Simulation summary

YScIn<sub>2</sub>N<sub>4</sub> (Cm), +1% equibiaxial strain in (100) by DFT-PBEsol => calculated band gap 1.0 eV
BaSnO<sub>2</sub>S (P4/mmm) by DFT-PBE (remark: doubtful) => density of states N(E) averaged over approximately E<sub>F</sub> ± 0.2 eV 0.096 states/eV per atom
VAsCl (Amm2), -4.5% biaxial (100) strain at constant perpendicular cell length by rVV10 (remark: doubtful: the cell may not be fully relaxed) => density of states N(E) averaged over approximately E<sub>F</sub> ± 0.4 eV 0.651 states/eV per atom, maximum spin magnetic moment on a single atom 0.788 μ_B
Sc3InAl2N6 (Cm), -0.75% biaxial strain in the (001) plane by DFT-PBEsol (remark: doubtful) => ⟨ε<sub>∞</sub>⟩ 8.558, directionally averaged long-wavelength refractive index 2.925
CuAu-ordered GaP<sub>0.5</sub>As<sub>0.5</sub> by DFT-PBE => ΔE<sub>f</sub> -0.4 eV atom⁻¹
EuS (Fm-3m) by DFT-r2SCAN => net magnetization 3.5 μB/atom; vs experimental value: saturation moment per atom 3.44 μB (rock-salt)
ordered In<sub>0.5</sub>Ga<sub>0.5</sub>Sb (P3m1) by MS2 (remark: doubtful: it includes the strain energy of another functional's geometry) => ΔE<sub>f</sub> -0.1 eV atom⁻¹
B2 MgAg by PET-MAD-S 1.6 (machine-learned potential) => cell volume per atom 18 Å3/atom; vs experimental value: volume 17.64 Å³/atom (diffraction)
β-TaNO (P2<sub>1</sub>/c), -4.5% equibiaxial strain in (001) by HSE06@PBE => calculated band gap 2.6 eV; vs experimental value: unstrained TaNO (P21/c): band gap 2.4 eV (powder, metal-loaded photocatalyst)
CrTiWN<sub>3</sub> (P3m1) by DFT (LDA) (remark: doubtful) => calculated band gap 0.0 eV
HfVO<sub>4</sub> (P2<sub>1</sub>/c), lattice parameters set to TiVO<sub>4</sub> values by DFT-PBEsol => average distance from each atom to its closest neighbor 1.887 Å, Hf-site bond length averaged over the 6 nearest neighbours 2.011 Å
ScN (Fm-3m), on the lattice of TbN by DFT-r2SCAN => calculated band gap 0.6 eV; vs experimental value: unstrained ScN (rock salt, Fm-3m): band gap 1.2 eV (ARPES)
TaSnS3Se (P3m1) by PBE+D3(BJ) => ΔE<sub>f</sub> -0.6 eV atom⁻¹
simple cubic Bi (Pm-3m) by DFT-PBE => lattice parameter a 3.274 Å, calculated density 9.886 g/cm^3, average distance from each atom to its closest neighbor 3.274 Å, closest interatomic contact involving bismuth 3.274 Å; vs experimental value: Bi (α, R-3m): density 9.808 g/cm³
Zn2Ga3AlO8 (R-3m), +0.75% biaxial strain in the (0001) plane by DFT-PBEsol => effective mass of electrons 0.26 m_0
rutile ZnF<sub>2</sub> by mBJ => effective mass of electrons 0.56 m_0
Hf<sub>3</sub>SiO<sub>4</sub> (Imm2) by DFT-PBE => cell volume per atom 13 Å3/atom
WTiO<sub>4</sub> (I-4m2), -2% equibiaxial strain in (001) by PET-MAD-S 1.6 (machine-learned potential) => elastic strain energy 18.83 meV atom⁻¹, direction-averaged in-plane stress σ<sub>ip</sub> (positive for tension) -14.33 GPa
Ge6Sn2Se7Te (Pm) by DFT-r2SCAN => minimum first-shell distance around Se 2.566 Å, d<sub>max</sub> from Se to its first coordination shell 3.264 Å
HfZrCN (P2/m), P2/m atomic arrangement with 25% mixed pairs by DFT-PBEsol => cell volume per atom 12 Å3/atom
Ag<sub>2</sub>CuSn (P3m1), under an applied pressure of 4 GPa by DFT-r2SCAN => ΔV/V -4.370 %
TiTaMo<sub>4</sub> (Amm2), uniaxially strained by +1.6% along [001] by PET-OMat-S (machine-learned potential) => cell volume per atom 16 Å3/atom
TaCoCr (P3m1) by DFT-PBE => calculated density 11.58 g/cm^3, average distance from each atom to its closest neighbor 2.589 Å, lattice parameter a 4.216 Å, unit cell dimension c 2.719 Å, Cr-site bond length averaged over the 8 nearest neighbours 2.632 Å
MoSnS<sub>4</sub>, free-standing 2D crystal by DFT (LDA) => E<sub>vac</sub> − E<sub>F</sub> 5.9 eV
Ni4CuAl5 (P4/m) by SevenNet-0 (machine-learned potential) => ΔE<sub>f</sub> -0.6 eV atom⁻¹
zinc-blende AlP, -0.5% equibiaxial strain in (110) by DFT-PBEsol (remark: without LO-TO splitting) => highest phonon wavenumber at q = 0 (without LO–TO splitting) 439 cm-1; vs experimental value: unstrained AlP (F-43m): zone-centre TO phonon 54.6 meV (300 K)
ordered Ga<sub>0.5</sub>Al<sub>1.5</sub>O<sub>3</sub> (R3), -1.2% equibiaxial strain in (0001) by DFT-r2SCAN => effective mass of electrons 0.40 m_0
c-BN, +1.5% equibiaxial strain in (111) by DFT-PBE => lowest Γ-point phonon frequency excluding acoustic modes (imaginary reported as negative) 977.6 cm-1, ⟨ε<sub>∞</sub>⟩ 4.647, directionally averaged long-wavelength refractive index 2.156, birefringence Δn (n<sub>e</sub> − n<sub>o</sub>) -0.026; vs experimental value: unstrained BN (F-43m): refractive index 2.1 (300 K, infrared); unstrained BN (hexagonal layered (hBN), P63/mmc): size of the birefringence 0.9 (single crystal, at 250 nm, optically negative, imaging spectroscopic ellipsometry); unstrained BN (zincblende, F-43m): electronic permittivity 4.5
K<sub>2</sub>PdBr<sub>4</sub> (I4/mmm) by DFT-PBE => cell volume per atom 33 Å3/atom; vs experimental value: K2PdBr4 (P4/mmm): volume 33.79 Å³/atom (diffraction)
ScInGa<sub>2</sub>O<sub>6</sub> (R3), -1% equibiaxial strain in (0001) by DFT (LDA) => (0001) out-of-plane strain 0.982 %
BaAg<sub>2</sub>HfTe<sub>4</sub> (Cmm2), under an applied pressure of 4 GPa by GLLB-SC (remark: doubtful) => hole effective mass m<sub>h</sub>* harmonically averaged over directions 0.455 m_0
Hf<sub>2</sub>TiSe<sub>6</sub> (P-3m1) by DFT (LDA) (remark: doubtful) => density of states N(E) averaged over approximately E<sub>F</sub> ± 0.2 eV 0.179 states/eV per atom